First-principles data

At the HSE03 level, MnFe₈Ni₃ in Pmmm, orthorhombic (at 5 GPa) shows an average volume per atom of 12 A^3/atom.

According to PBEsol, beta-BBO (BaB₂O₄) (-1% uniaxial strain along [0001]) has an average volume per atom of 13 A^3/atom. Experiment gives unstrained BaB2O4 (R3c) a volume of 13.92 Å³/atom (323 K, diffraction).